Al2TiN3 (Cmmm); r2SCAN-L; volume 8.8 Å^3/atom
Ce3Ni2B2N3 (I4/mmm), -0.5% biaxial strain parallel to (001); PET-OMat-S (machine-learned potential); volume 12.8 Å^3/atom; vs experimental value: unstrained Ce3Ni2B2N3 (I4/mmm): volume = 13.01 Å³/atom (diffraction)
tetragonal triuranium silicide, +0.8% biaxial strain parallel to (100); HSE06 hybrid DFT; volume 18.8 Å^3/atom; vs experimental value: unstrained U3Si (I4/mcm): volume = 19.77 Å³/atom (diffraction)
Cu2CdSnTe4 (I-42m), uniaxial strain ε = +3% along [100]; MACE-MPA-0 (machine-learned potential); volume 31.4 Å^3/atom
Xe (xenon) (Im-3m); rVV10; volume 55.6 Å^3/atom
MgCdHg2Se4 (P3m1), P3m1 ordered phase, 20% dissimilar pairs; DFT (PBEsol); volume 28.1 Å^3/atom
K3MnCl5 (I4/mcm); HSE06 hybrid DFT; volume 29.6 Å^3/atom
Ti3Pt4Bi4 (I-42m), -2% biaxial strain parallel to (100); DFT (PBEsol); volume 22.1 Å^3/atom
Mg4CdSnS6 (P2/m); HSE06 hybrid DFT; volume 19.2 Å^3/atom
NbS2 (niobium disulfide) (R-3m), +2.4% biaxial strain parallel to (0001); rVV10; volume 21.1 Å^3/atom
Ba3Ni2O5 (Immm); CHGNet 0.3.0 (machine-learned potential); volume 17.0 Å^3/atom
C14H8ClNO2 (P212121), at 1.5 GPa; HSE06+D3(BJ) (remark: doubtful: the cell isn't fully relaxed); volume 9.6 Å^3/atom; vs experimental value: C14H8ClNO2 (P212121) at ambient pressure: volume = 10.99 Å³/atom (294 K, diffraction)